Computed values

ordered SnS0.25Se1.75 [#5] | TPSS | conduction-band effective mass: 0.27 mₑ
InGaAl2N4 [Cm], -2% biaxial strain in the (001) plane | HSE06@PBE | computed minimum vertical band gap: 2.970 eV
ScNbO4 [P-4m2] | DFT-LDA | computed E_g: 1.8 eV [experimental value: ScNbO4 (monoclinic wolframite-type, P2/c): band gap = 4.8 eV (powder, UV-vis diffuse reflectance)]
ZrSiO4 [#5] | HSE06 hybrid DFT | computed E_g: 6.4 eV [experimental value: ZrSiO4 (I41/amd): band gap = 7.1 eV (estimate from synchrotron-excited luminescence spectra)]